Calculated properties

We ran HSE12s on In substituting for Sb in tetradymite-type Sb2SeTe2 (R-3m) (1 in 14) and found that its calculated largest Eg near the Fermi energy is 0.615 eV and its calculated HOMO-LUMO energy gap ΔEHL is 0.615 eV. Experimentally, undoped Sb2SeTe2 (R-3m) has a band gap of 0.34 eV (296 K, optical transmission).

We ran DD-RSH-CAM on a substitutional Na impurity at the Ag site (Na_Ag) in AgGeTaO₅ (C2/c, no. 15) (substitution level 1/4) and found that its calculated largest Eg near the Fermi energy is 5.583 eV and its calculated HOMO-LUMO energy gap ΔEHL is 5.583 eV.